Computed values

| Compound | Space group | System | Method | Remark | Calculated band gap [eV] | experimental value |
|---|---|---|---|---|---|---|
| AlInSbBi | #25 | - | DFT (LDA) | - | 0.00 | - |
| HfSSe | #156 | 2D sheet, 1L | hybrid DFT (HSE06) | - | 1.44 | - |
| In$_{2}$S$_{3}$ | #166 | - | DFT (LDA) | - | 0.22 | In2S3 (β, I41/amd): band gap = 2.1 eV (indirect) |
| Ta3Mo3N4 | P4mm | (110) surface, 4.3 Å film | r²SCAN+rVV10 | - | 0.00 | - |
| PbBr$_{2}$ | #62 | - | HSE06@PBE | - | 3.29 | - |
| MoN | P63/mmc | - | DFT (PBEsol) | - | 0.00 | MoN (phase not stated): band gap = 0 eV (a metal, no gap) |
| (010) GeSiP$_{2}$ surface | #8 | t$_{film}$ = 3.5 Å | DFT (LDA) | - | 0.50 | - |
| K$_{2}$TaNbO$_{6}$ | #123 | - | LDA (VWN) | - | 1.75 | KTa0.5Nb0.5O3 (alloy): band gap = 3.6 eV |
| (010) TaNbCN surface | #25 | t$_{film}$ = 11.0 Å | DFT (r2SCAN) | - | 0.00 | - |
| (11$\bar{2}$0) PbSiC$_{2}$ surface | #156 | t$_{film}$ = 6.8 Å | DFT (LDA) | doubtful: the gap is so narrow that the bands may be crossed or inverted | 0.06 | - |
| ZrHfTi$_{2}$O$_{8}$ | #3 | - | GW (G₀W₀@PBE) | - | 4.37 | - |
| B2AsSb | R3m | - | hybrid DFT (HSE06) | - | 1.28 | - |
| CdI2-type PdTe$_{2}$ | - | - | DFT (PBE) | - | 0.00 | band gap = 0 eV (C6, a metal, no gap) |
| (100) tetragonal ZrO$_{2}$ surface | - | t$_{film}$ = 9.0 Å | vdW-DF-cx | - | 2.98 | bulk ZrO2 (tetragonal, P42/nmc): band gap = 5.8 eV |
| Ge$_{2}$SeS | #6 | - | rVV10 | - | 0.34 | Ge2SeS (alloy, Pnma): band gap = 1.28 eV (optical absorption) |
| (11$\bar{2}$0) CsLuS$_{2}$ surface | #166 | t$_{film}$ = 7.9 Å | DFT (PBEsol) | - | 2.38 | - |
| rhombohedral WS$_{2}$ | - | - | HSE06@PBE | - | 1.50 | optical gap = 2.07 eV (3R) |
| BiSbSe2Te | R3m | sheet, 3 layers | DFT (LDA) | - | 0.40 | bulk BiSbSe2Te (phase not stated): band gap = 0.3 eV (single crystal, approximate, bulk gap of topological insulator) |
| SnGe$_{3}$S$_{2}$Se$_{2}$ | #6 | 2D sheet, 1L | r²SCAN+rVV10 | - | 1.61 | - |
| (001) rock salt ScN surface | - | t$_{film}$ = 11.3 Å | DFT (PBE) | doubtful: the gap is so narrow that the bands may be crossed or inverted | 0.04 | bulk ScN (rock salt, Fm-3m): band gap = 1.2 eV (ARPES) |
| SnPbO$_{2}$ | #99 | - | HSE03 | - | 0.97 | - |
| La2Ni2Ga3Al | Cmmm | (100) surface, 10.6 Å film | DFT (r2SCAN) | - | 0.00 | - |
| Ba$_{3}$As$_{2}$O$_{8}$ | #166 | - | HSE06@PBE | - | 6.16 | - |
| AlP | - | (110)-oriented film, about 10 Å thick, with arsenic in place of the outermost phosphorus | HSE06@PBE | - | 1.48 | - |